Calculated properties

Task: estimate the DFT-LDA result for Sr2TiRuO6 [P4/mmm].
Answer: electronic DOS in a window of about ±0.2 eV centered on the Fermi energy 0.352 states/eV per atom

Q: What does PET-OMat-S (machine-learned potential) give for NbW [Cmmm]?
A: The lowest optical phonon frequency at Γ (imaginary shown as negative) is 152.1 cm-1.

Q: What does r²SCAN give for Ge2STe [Cm] (at 6 GPa)?
A: The calculated band gap E_g is 0.23 eV.

Task: estimate the DFT-LDA result for WO2 [Fm-3m].
Answer: electronic DOS in a window of about ±0.2 eV centered on the Fermi energy 1.374 states/eV per atom, average v_F 2.204 10⁵ m/s and structural energy difference relative to the P63/mmc form 447.3 meV per atom

Task: estimate the SevenNet-l3i5 (machine-learned potential) result for AgFeMn2O6 [R3].
Answer: VRH shear modulus G 42.33 GPa, Young's modulus (Voigt–Reuss–Hill average) 115.5 GPa, elastic constant C11 222.8 GPa, elastic constant C12 116.3 GPa, elastic constant C13 101.2 GPa and elastic constant C33 202.9 GPa

Q: What does GGA-PBEsol give for YHg [Pm-3m]?
A: The mass density is 9.759 g cm⁻³, the mean distance to the closest neighbouring atom is 3.175 Å, the a is 3.666 Å and the average distance from the Y site to its 8 nearest neighbors is 3.175 Å.
Measurements on it find a = 3.682 Å (diffraction).

Q: What does GGA-PBE give for B2 PdAl (remark: doubtful: the cell isn't fully relaxed)?
A: The V/N is 14.6 Å³ per atom.

Q: What does DFT-LDA give for Nb2CAs MAX phase [P63/mmc] (remark: doubtful: it includes the strain energy of another functional's geometry)?
A: The enthalpy of formation is -0.74 eV atom⁻¹.

Q: What does DFT-LDA give for InGa2As3 [P3m1] (remark: doubtful)?
A: The VRH shear modulus G is 35.36 GPa, the Young's modulus (Voigt–Reuss–Hill average) is 90.22 GPa, the elastic constant C11 is 116.7 GPa, the elastic constant C12 is 45.95 GPa, the elastic constant C13 is 35.41 GPa and the elastic constant C33 is 136.6 GPa.

Task: estimate the GGA-PBEsol result for Ru3Ir2Co [C2/m] (-0.5% biaxial strain in the (100) plane).
Answer: calculated band gap E_g 0.00 eV

Q: What does GGA-PBEsol give for CdZnO2 [Cm] (+1% biaxial strain in the (001) plane)?
A: The calculated band gap E_g is 0.00 eV.

Task: estimate the GW (G0W0 from PBE) result for HfSiC2 [P3m1].
Answer: calculated band gap E_g 1.05 eV

Task: estimate the vdW-DF-cx result for NiAgSn8 [C222].
Answer: electronic DOS in a window of about ±0.2 eV centered on the Fermi energy 0.424 states/eV per atom

Task: estimate the r²SCAN result for a freestanding sheet of SnSiSSe3 (on the lattice of SnGeSSe3).
Answer: calculated band gap E_g 0.40 eV

Task: estimate the GGA-PBEsol result for PtNi3SiGe3 [Pm] (+1.6% biaxial strain in the (001) plane).
Answer: electronic DOS in a window of about ±0.2 eV centered on the Fermi energy 0.297 states/eV per atom, strain energy 5.213 meV per atom and average in-plane stress (σ_xx + σ_yy)/2 (tensile > 0) 3.840 GPa

Q: What does vdW-DF-cx give for TaGe [F-43m]?
A: The electronic DOS in a window of about ±0.2 eV centered on the Fermi energy is 0.810 states/eV per atom, the average v_F is 3.873 10⁵ m/s, the elastic constant C11 is 110.5 GPa, the elastic constant C12 is 97.05 GPa and the elastic constant C44 is -11.27 GPa.

Task: estimate the r²SCAN result for Ga3AsSb2 [P3m1].
Answer: electronic DOS in a window of about ±0.2 eV centered on the Fermi energy 0.018 states/eV per atom

Task: estimate the LAK result for wurtzite InAs.
Answer: lowest optical phonon frequency at Γ (imaginary shown as negative) 13.63 cm-1

Q: What does r²SCAN+rVV10 give for pyrochlore Lu2Mn2O7?
A: The net spin moment is 0.55 μB/atom.
When it is measured, the saturation moment per atom is 0.4727 μB (powder, 5 K, magnetization versus field).

Task: estimate the SevenNet-0 (machine-learned potential) result for Al2SeS [Pmn21] (remark: doubtful: it relaxed to a cell whose proportions differ from the given one's by over 8%; without LO-TO splitting).
Answer: highest phonon wavenumber at q = 0 (without LO–TO splitting) 411 cm-1

Q: What does TPSS give for PtPdSi [P3m1] (remark: doubtful: it includes the strain energy of another functional's geometry)?
A: The enthalpy of formation is -0.59 eV atom⁻¹.

Q: What does r²SCAN+D4 give for In3GaSe4 [P3m1] (remark: doubtful: it includes the strain energy of another functional's geometry)?
A: The enthalpy of formation is -0.65 eV atom⁻¹.

Q: What does HSE06@PBE give for Mg3Bi2S2Cl8 [C2/m]?
A: The calculated band gap E_g is 3.00 eV.

Q: What does PBE+D3 give for InGaS2 [P-6m2]?
A: The V/N is 24.1 Å³ per atom.

Q: What does DFT-LDA give for GaTe [F-43m] (remark: doubtful: it includes the strain energy of another functional's geometry)?
A: The structural energy difference relative to the P-6m2 form is 347.0 meV per atom.

Task: estimate the HSEsol result for CdIn2Se4 [Ama2] (remark: doubtful: it includes the strain energy of another functional's geometry).
Answer: energy difference ΔE with respect to the I-42m ordered configuration 14.98 meV per atom

Q: What does DFT-LDA give for ScVS2Se2 [P3m1]?
A: The net spin moment is 0.13 μB/atom.

Q: What does MACE-MPA-0 (machine-learned potential) give for rocksalt SiC (remark: doubtful: it includes the strain energy of another functional's geometry)?
A: The enthalpy of formation is 0.49 eV atom⁻¹.
Experimentally, SiC (3C, F-43m) has a formation enthalpy of -62.7 kJ/mol (298 K).

Q: What does GGA-PBEsol give for LaLuO3 [R-3c]?
A: The V/N is 14.3 Å³ per atom.

Q: What does PET-OMAD-S (machine-learned potential) give for Sn3Si3C4Ge2 [Cm] (+3% biaxial strain in the (001) plane, other dimensions held)?
A: The strain energy is 23.11 meV per atom and the average in-plane stress (σ_xx + σ_yy)/2 (tensile > 0) is 7.106 GPa.

Task: estimate the WC result for ZrRuSi [P-62m] (+2.25% shear strain between [1-100] and [11-20]).
Answer: calculated band gap E_g 0.00 eV
When unstrained ZrRuSi (Fe2P type, P-62m) is measured, the band gap is 0 eV (a metal, no gap).

Task: estimate the GGA-PBE result for InAl4BN6 [P3m1].
Answer: V/N 10.7 Å³ per atom